DFT results

formula	space group	case	theory	computed widest gap near the Fermi level [eV]	computed gap between filled and empty levels [eV]	measured
β-vanadium pentoxide	-	Sc on the vanadium site (Sc_V) (4-fold site), substituted fraction x = 1/8	r²SCAN+D3(BJ)-ATM	0.293	0.223	undoped V2O5 (orthorhombic layered (Pmmn)): optical gap 2.3 eV (single crystal, 300 K, transmission EELS)
Ag5Hg4P8Cl5	C2/m, No. 12	-	B1WC	2.205	2.205	-
sodium hexafluorostannate	P-31m, No. 162	Mg on the Na site (Mg_Na), substituted fraction x = 1/6	DFT (PBEsol)	4.375	0.000	-
ordered Cd0.25Hg0.5Zn0.25Te	P-42m, No. 111	-	r²SCAN50	3.180	3.180	-